When Ga₇As₄Sb₃ (No. 146) is calculated with PBE, the a-axis length is 11.13 angstrom, the c-axis lattice parameter is 10.31 angstrom, the density is 5.197 g/cc, the mean nearest-neighbor separation is 2.536 angstrom and the average distance between As and its 4 nearest neighbours is 2.512 angstrom.
When B2 MgRh is calculated with PBEsol, the a-axis length is 3.083 angstrom, the density is 7.208 g/cc, the mean nearest-neighbor separation is 2.670 angstrom and the minimum interatomic distance is 2.670 angstrom. Measurements on it find a = 3.099 Å (X-ray powder diffraction).
We ran r2SCAN on Sc-site Ti (Ti_Sc) (site 1 of 3) in Sc₅InN₆ (No. 65) (1 in 10) and found that its a-axis length is 4.512 angstrom, its b-axis lattice constant is 13.57 angstrom, its c-axis lattice parameter is 4.502 angstrom, its average distance from the dopant site to its 6 nearest neighbors is 2.178 angstrom and its change in average atomic volume is -1.710 %.
We ran PBE on rutile tin(IV) oxide (No. 136) (under +3% of biaxial strain in the (001) plane) and found that its a-axis length is 4.965 angstrom and its c-axis lattice parameter is 3.171 angstrom. When unstrained SnO2 (rutile, P42/mnm) is measured, a = 4.737, c = 3.186 Å (298 K).